{"compound": "Ga2AlAs2Sb", "space_group": "P3m1", "system": "(11-20) surface, 8.3 Å film", "method": "PET-OMat-S (machine-learned potential)", "surface energy per unit area [J/m2]": 0.51}
{"compound": "Cd2PCl", "space_group": "P3m1", "system": "Bi substituting for Cd (3-fold site), 5.56% Bi", "method": "PBE+D3(BJ)", "unit cell dimension a [Å]": 4.287, "lattice constant c [Å]": 7.012, "⟨dNN⟩ (dopant site, 3-fold coordination) [Å]": 2.638, "atomic volume change ΔΩ/Ω0 [%]": 0.971}
{"compound": "HfVS4", "space_group": "P-3m1", "system": "Nb substituting for Hf, 1 in 4", "method": "PBE+D3(BJ)", "mean density of states in a window of roughly ±0.4 eV centred on EF [states/eV per atom]": 0.462, "spin polarisation of the electronic states near the Fermi level [%]": 52.19, "cell spin magnetic moment [μB]": 4.126, "largest single-site spin moment (m_max) [μB]": 1.053}
{"compound": "cubic zinc sulfide", "measured": "volume = 19.78 Å³/atom (diffraction)", "method": "PBEsol", "average volume per atom [Å³/atom]": 19.2}
{"compound": "L12 PtFe3(111) slab", "system": "slab thickness = 6.5 Å", "method": "PBE", "magnetic moment per atom [μ_B/atom]": 2.27}
{"compound": "SnPtS4 (tin platinum sulfide)", "space_group": "P2/m", "method": "LDA", "remark": "without LO-TO splitting", "highest-frequency Γ mode without LO–TO splitting [cm⁻¹]": 337}
{"compound": "TiTaWMo intermetallic", "space_group": "Cmm2", "system": "(010) surface, slab thickness = 9.1 Å", "method": "SevenNet-l3i5 (machine-learned potential)", "surface energy per unit area [J/m2]": 2.11}
{"compound": "tellurium (Te)", "space_group": "P3121", "measured": "band gap = 0.33 eV (hexagonal)", "method": "HSE06", "calculated band gap [eV]": 0.76}
{"compound": "ZrCoNiSi2 (zirconium cobalt nickel silicide)", "space_group": "I-4m2", "system": "Sc-on-Zr substitution, 1-in-5 replacement", "method": "PET-OMat-S (machine-learned potential)", "substitution energy [eV]": 0.13}
{"compound": "ZrTa2C3 (zirconium tantalum carbide)", "space_group": "P-3m1", "system": "(10-10) surface, slab thickness = 11.0 Å", "method": "SCAN", "calculated band gap [eV]": 0.00}
{"compound": "In2GaAs3 (indium gallium arsenide)", "space_group": "P3m1", "system": "(11-20) surface, slab thickness = 8.4 Å", "method": "PBEsol", "IP [eV]": 4.95}
{"compound": "tungsten digermanide (WGe2)", "space_group": "I4/mmm", "method": "PET-OMat-S (machine-learned potential)", "average volume per atom [Å³/atom]": 15.4}
{"compound": "MoGeSi", "space_group": "I4mm", "system": "(110) surface, 4.6 Å film", "method": "LDA", "remark": "doubtful: it includes the strain energy of another functional's geometry", "surface energy per unit area [J/m2]": 2.26}
{"compound": "Ta2VC3 (tantalum vanadium carbide)", "space_group": "Immm", "method": "PET-MAD-S 1.6 (machine-learned potential)", "G_VRH [GPa]": 158.9, "E_VRH [GPa]": 393.1, "frequency of the highest optical mode at Γ in the computed cell [cm⁻¹]": 646.0, "mixing enthalpy with respect to Fm-3m TaC and Fm-3m VC [meV atom⁻¹]": 0.593, "ν_VRH": 0.237, "polycrystalline P-wave velocity [km s⁻¹]": 6.224}
{"compound": "Hf3ZrCN3", "space_group": "Cm", "method": "r2SCAN", "mean density of states in a window of roughly ±0.4 eV centred on EF [states/eV per atom]": 0.256}
{"compound": "tetragonal tungsten monoboride(110) slab", "system": "slab thickness = 5.5 Å", "method": "r2SCAN", "surface energy per unit area [J/m2]": 2.64}
{"compound": "ZrSiC2", "space_group": "R3m", "system": "(11-20) surface, 9.9 Å film", "method": "HSE06", "CBM depth below vacuum [eV]": 2.51}
{"compound": "PtPdTe2Se2", "space_group": "Pm", "system": "neutral Pt-on-Se antisite (next to 1 Pd and 2 Pt), 24-atom cell", "method": "PBE", "mean radial displacement of the defect's first coordination shell (positive outward) [Å]": -0.035, "largest host-atom relaxation distance [Å]": 0.384}
{"compound": "InGaAl2O6", "space_group": "Cm", "method": "MACE-MPA-0 (machine-learned potential)", "G_VRH [GPa]": 65.29, "E_VRH [GPa]": 171.3, "frequency of the highest optical mode at Γ in the computed cell [cm⁻¹]": 717.8, "ν_VRH": 0.312, "polycrystalline P-wave velocity [km s⁻¹]": 6.926, "speed of sound (shear waves, polycrystal) [km s⁻¹]": 3.622}
{"compound": "WMo2VS8", "space_group": "Cm", "method": "PBE+D3(BJ)", "formation energy from the elements [eV atom⁻¹]": -0.99}
{"compound": "SnSiGe2", "space_group": "C2/m", "method": "MACE-MPA-0 (machine-learned potential)", "average volume per atom [Å³/atom]": 24.9}
{"compound": "TiTaCN", "space_group": "R3m", "system": "B-on-C substitution, 1-in-7 replacement", "method": "SevenNet-0 (machine-learned potential)", "substitution energy [eV]": 0.13}
{"compound": "β-indium monoselenide", "space_group": "P63/mmc", "system": "As-on-Se substitution, 1-in-16 replacement", "method": "r²SCAN+D3(BJ)-ATM", "remark": "doubtful", "cell spin magnetic moment [μB]": 0.222, "largest single-site spin moment (m_max) [μB]": 0.047}
{"compound": "GeSn2S3Se3", "space_group": "Cm", "system": "2D sheet, 1-layer", "method": "rev-vdW-DF2", "hole effective mass mh* harmonically averaged over directions [m_0]": 0.651}